compound  space group  experiment  method  remark  theoretical band gap Eg [eV]
Zn4Al2SbAsSe4  C2  -  G0W0 with spin-orbit coupling  -  1.98
LiAgAuTaO4  P2/c  -  HSE06  -  2.46
YBiO3  R3c  YBiO3 (defective fluorite-type cubic, Fm-3m): smallest direct gap 3.6 eV (film, spectroscopic ellipsometry and optical transmission)  DD-r2SCANH with spin-orbit coupling  -  4.50
ordered NaBa1.5Ca2.5B3N6  P2/m  -  HSE06  -  3.43
Ga(TeO3)(OH)  P21/m  -  vdW-DF-cx  -  3.48
CsPrF4  Pnma  -  HSE06  4f levels left out  8.89
MgAl2Si2O8  Cmce  -  HSE06  -  6.64
ZnUZr22O24N16  Pm  -  r2SCANh  -  2.66
Rb3Cr7O12  C2/m  -  HSE06  -  3.72
Li2MgHf2N4  P3m1  -  HSE06  -  1.38
Li2Zr3N4  P63mc  -  r²SCAN  -  0.00
CuAs11S12Br12  P1  -  HSE06+D3  -  0.95
ordered AgSn0.25Ge0.75PH3I2Br  P1  -  HSE06  -  2.40
CdAsP  I212121  -  HSE06  -  1.15
Ba2Si3O8  P21/c  -  HSE06  -  6.30
Sr3Ca3Pb8S14  Pm  -  HSE06  -  2.42